With HSE06@PBE, we obtain for a neutral Te vacancy in a sheet of Al2TeSe (36-atom cell) a calculated maximum bandgap in the neighbourhood of the Fermi energy of 1.685 eV and a calculated occupied-unoccupied gap of 1.685 eV. Calculations on the point defect $\mathrm{Ag_{Si}}$ (site 2 of 2) in ordered Ge$_{0.25}$Si$_{0.75}$O$_{2}$ (Cmmm) (on 1 of 6 sublattice sites) with LDA yield a calculated maximum bandgap in the neighbourhood of the Fermi energy of 2.005 eV and a calculated occupied-unoccupied gap of 0.000 eV. Calculations on a neutral C interstitial in LiC (Immm) (32-atom cell) with HSE06@PBE yield a calculated maximum bandgap in the neighbourhood of the Fermi energy of 2.220 eV and a calculated occupied-unoccupied gap of 2.220 eV. Calculations on the point defect $\mathrm{Nb_{Hf}}$ in lithium hafnate (C2/m) (25% Nb doping) with WC (remark: doubtful: the moment doesn't fit the electron count, so bands are partly filled on this k-mesh) yield a calculated maximum bandgap in the neighbourhood of the Fermi energy of 3.246 eV and a calculated occupied-unoccupied gap of 0.000 eV. Calculations on NiSi$_{3}$P$_{4}$ (I$\bar{4}$2m) with PW91 yield a calculated maximum bandgap in the neighbourhood of the Fermi energy of 0.326 eV and a calculated occupied-unoccupied gap of 0.326 eV. Calculations on the point defect $\mathrm{In_{Zn}}$ in Cd$_{2}$ZnTe$_{3}$ (P3m1) (on 1 of 4 sublattice sites) with mBJ yield a calculated maximum bandgap in the neighbourhood of the Fermi energy of 1.277 eV and a calculated occupied-unoccupied gap of 0.000 eV. Calculations on the neutral point defect $\mathrm{B_{Fe}}$ in calcite-type iron borate (simulation box of 40 atoms) with GGA-PBEsol yield a calculated maximum bandgap in the neighbourhood of the Fermi energy of 0.654 eV and a calculated occupied-unoccupied gap of 0.654 eV. Calculations on the point defect $\mathrm{S_{N}}$ (site 1 of 2) in orthorhombic magnesium silicon nitride (on 1 of 16 sublattice sites) with LDA yield a calculated maximum bandgap in the neighbourhood of the Fermi energy of 3.365 eV and a calculated occupied-unoccupied gap of 0.000 eV. Measurements on undoped MgSiN2 (wurtzite-type superstructure, orthorhombic, Pna21) find a band gap of 5.6 eV (powder, X-ray absorption and emission spectroscopy). With r²SCAN, we obtain for titanium dioxide (Pnma) a calculated maximum bandgap in the neighbourhood of the Fermi energy of 3.585 eV and a calculated occupied-unoccupied gap of 3.585 eV. In the lab, TiO2 (TiO2(B)) shows a band gap of 3.0 eV (n-type). With LDA, we obtain for the neutral point defect $\mathrm{V_{Te}}$ (site 1 of 3) in ordered Bi$_{2}$Se$_{1.5}$Te$_{1.5}$ (Cm) (simulation box of 30 atoms) a calculated maximum bandgap in the neighbourhood of the Fermi energy of 0.218 eV and a calculated occupied-unoccupied gap of 0.218 eV. Calculations on Cl substituting for O in MgZn3O4 (I222) (under -1.5% of biaxial strain in the (100) plane, 1 in 16) with r²SCAN yield a calculated maximum bandgap in the neighbourhood of the Fermi energy of 1.667 eV and a calculated occupied-unoccupied gap of 0.000 eV. When Mg0.25Zn0.75O (alloy, wurtzite, P63mc) is measured, the band gap is 3.8 eV (film, 300 K, optical absorption). With PBE+D3, we obtain for the neutral point defect $\mathrm{V_{N}}$ (site 5 of 8) in ordered Si$_{0.5}$Ge$_{2.5}$N$_{4}$ (Pm) (simulation box of 28 atoms) a calculated maximum bandgap in the neighbourhood of the Fermi energy of 0.437 eV and a calculated occupied-unoccupied gap of 0.000 eV. With TPSS, we obtain for Ga$_{8}$Te$_{3}$Se$_{4}$S (P3m1) a calculated maximum bandgap in the neighbourhood of the Fermi energy of 0.434 eV and a calculated occupied-unoccupied gap of 0.434 eV. Calculations on cubic perovskite rubidium magnesium hydride with TPSS yield a calculated maximum bandgap in the neighbourhood of the Fermi energy of 2.816 eV and a calculated occupied-unoccupied gap of 2.816 eV. Calculations on MgCd2Zn3O6 (Cm) with PBE+D3(BJ) yield a calculated maximum bandgap in the neighbourhood of the Fermi energy of 0.504 eV and a calculated occupied-unoccupied gap of 0.504 eV. With LDA, we obtain for ordered Sn$_{0.5}$Ge$_{0.5}$O$_{2}$ (Cmmm) a calculated maximum bandgap in the neighbourhood of the Fermi energy of 0.685 eV and a calculated occupied-unoccupied gap of 0.685 eV. Calculations on ordered Sn$_{0.25}$Si$_{0.75}$C (P$\bar{4}$3m) with HSE06@PBE yield a calculated maximum bandgap in the neighbourhood of the Fermi energy of 2.549 eV and a calculated occupied-unoccupied gap of 2.549 eV. Calculations on the point defect $\mathrm{Ag_{Pb}}$ (next to 6 S) in ordered PbS$_{0.6}$Se$_{0.4}$ (R$\bar{3}$m) (20% Ag doping) with GGA-PBE yield a calculated maximum bandgap in the neighbourhood of the Fermi energy of 0.484 eV and a calculated occupied-unoccupied gap of 0.000 eV. With GGA-PBEsol, we obtain for the neutral point defect $\mathrm{V_{Y}}$ in Y$_{2}$Al$_{3}$N$_{5}$ (R$\bar{3}$m) (simulation box of 40 atoms) (remark: doubtful: the moment doesn't fit the electron count, so bands are partly filled on this k-mesh) a calculated maximum bandgap in the neighbourhood of the Fermi energy of 0.679 eV and a calculated occupied-unoccupied gap of 0.000 eV. With r²SCAN, we obtain for sodium hexafluorophosphate (R$\bar{3}$) a calculated maximum bandgap in the neighbourhood of the Fermi energy of 8.244 eV and a calculated occupied-unoccupied gap of 8.244 eV. With LDA, we obtain for a neutral O vacancy in MgZnO2 (R-3m) (28-atom cell) a calculated maximum bandgap in the neighbourhood of the Fermi energy of 2.638 eV and a calculated occupied-unoccupied gap of 2.638 eV. Measurements on MgZnO2 (alloy, P63mc) find a band gap of 4.5 eV (film). Calculations on the point defect $\mathrm{F_{O}}$ (site 3 of 8) in LiCuPO$_{4}$ (P$\bar{1}$) (on 1 of 16 sublattice sites) with PBEsol+U yield a calculated maximum bandgap in the neighbourhood of the Fermi energy of 2.171 eV and a calculated occupied-unoccupied gap of 0.000 eV. Calculations on N substituting for O (site 3 of 5) in Sc4Y2O9 (R3) (5.56% N) with r²SCAN yield a calculated maximum bandgap in the neighbourhood of the Fermi energy of 2.033 eV and a calculated occupied-unoccupied gap of 1.603 eV. Calculations on the point defect $\mathrm{Si_{In}}$ in defect stannite zinc indium selenide (10% Si doping) with optB86b-vdW yield a calculated maximum bandgap in the neighbourhood of the Fermi energy of 0.739 eV and a calculated occupied-unoccupied gap of 0.000 eV. When ZnIn2Se4 (I-42m) is measured, the band gap is 1.82 eV (film, 293 K, optical absorption). With r²SCAN, we obtain for Pb2ZrTiO6 (Pmm2) a calculated maximum bandgap in the neighbourhood of the Fermi energy of 2.679 eV and a calculated occupied-unoccupied gap of 2.679 eV. With PBE+D3(BJ), we obtain for 2H-tin disulfide (P$\bar{3}$m1) a calculated maximum bandgap in the neighbourhood of the Fermi energy of 1.330 eV and a calculated occupied-unoccupied gap of 1.330 eV. Experimentally, it has a band gap of 2.28 eV (single crystal, 300 K, indirect, XPS and IPES). Calculations on Li$_{2}$PtH$_{4}$ (I4/mmm) with HSEsol yield a calculated maximum bandgap in the neighbourhood of the Fermi energy of 2.906 eV and a calculated occupied-unoccupied gap of 2.906 eV. Calculations on the neutral point defect $\mathrm{V_{O}}$ (site 4 of 4) in silica (P2$_{1}$) (simulation box of 36 atoms) with HSE yield a calculated maximum bandgap in the neighbourhood of the Fermi energy of 6.898 eV and a calculated occupied-unoccupied gap of 6.898 eV. Experimentally, undoped SiO2 (phase not stated) has a band gap of 9.0 eV (indirect). Calculations on Al substituting for Ge (site 1 of 3) in Ge3Si3N8 (Cc) (1 in 6) with r²SCAN yield a calculated maximum bandgap in the neighbourhood of the Fermi energy of 3.642 eV and a calculated occupied-unoccupied gap of 0.000 eV. With HSE06@PBE, we obtain for the neutral point defect $\mathrm{S_{i}}$ in ordered MgS$_{0.5}$Se$_{0.5}$ (P$\bar{4}$m2) (simulation box of 32 atoms) a calculated maximum bandgap in the neighbourhood of the Fermi energy of 3.356 eV and a calculated occupied-unoccupied gap of 3.356 eV. With vdW-DF-cx, we obtain for the neutral point defect $\mathrm{V_{Mo}}$ (site 1 of 2) in WMo$_{2}$S$_{6}$ (Cm) (simulation box of 27 atoms) a calculated maximum bandgap in the neighbourhood of the Fermi energy of 0.630 eV and a calculated occupied-unoccupied gap of 0.000 eV. Calculations on 2H-aluminum nitride with TPSS yield a calculated maximum bandgap in the neighbourhood of the Fermi energy of 4.186 eV and a calculated occupied-unoccupied gap of 4.186 eV. In the lab, AlN (P63mc) shows a band gap of 6.2 eV (2H, direct).